First-principles data

Task: estimate the rSCAN result for rhombohedral AlGa (R-3m) (-1% biaxial strain in the (0001) plane) (remark: doubtful: the k-mesh, or the interpolation on it, may be too coarse).
Answer: cell volume per atom 16.5 Å3/atom

Task: estimate the PET-OMat-S (machine-learned potential) result for D022 Pt3V.
Answer: cell volume per atom 14.9 Å3/atom
As measured, Pt3V (I4/mmm) has a volume of 14.58 Å³/atom (diffraction).

Task: estimate the PBE+D3(BJ) result for orthorhombic ZrHfF8 (C222).
Answer: static dielectric constant κ 10.2

Task: estimate the PBE result for In2S (Pn-3m) (remark: doubtful).
Answer: electronic DOS in a window of about ±0.2 eV centered on the Fermi energy 0.664 states/eV per atom

Task: estimate the PBE+D3(BJ) result for fcc Sn.
Answer: single-crystal elastic constant C44 18.43 GPa

Task: estimate the HSE06@PBE result for orthorhombic Zn2Mg2S3Se (Amm2) (+1% biaxial strain in the (100) plane).
Answer: calculated band gap 2.98 eV

Q: What does PBE give for cubic Co8Hf6Be15 (Fm-3m)?
A: The total magnetic moment per atom is 0.00 μB per atom.

Task: estimate the r2SCAN+rVV10 result for Co2ZrWO8 (Amm2) (remark: not the ground state; doubtful: it includes the strain energy of another functional's geometry).
Answer: ΔHf -1.97 eV per atom

Task: estimate the PET-OMat-S (machine-learned potential) result for orthorhombic PdPtFeMn (Pmmm) (remark: not the ground state).
Answer: lowest optical phonon frequency at Γ (imaginary shown as negative) 101.2 cm^-1

Q: What does PBEsol give for monoclinic CdGeSi2O7 (C2) (on the lattice of CdSnSi2O7)?
A: The calculated band gap is 2.11 eV.

Q: What does PBEsol give for tetragonal NbLaO4 (+1% biaxial strain in the (001) plane) (remark: doubtful)?
A: The CBM effective mass is 3.21 m_0.

Task: estimate the PBE result for scheelite-type SrMoO4 (I41/a).
Answer: calculated band gap 3.69 eV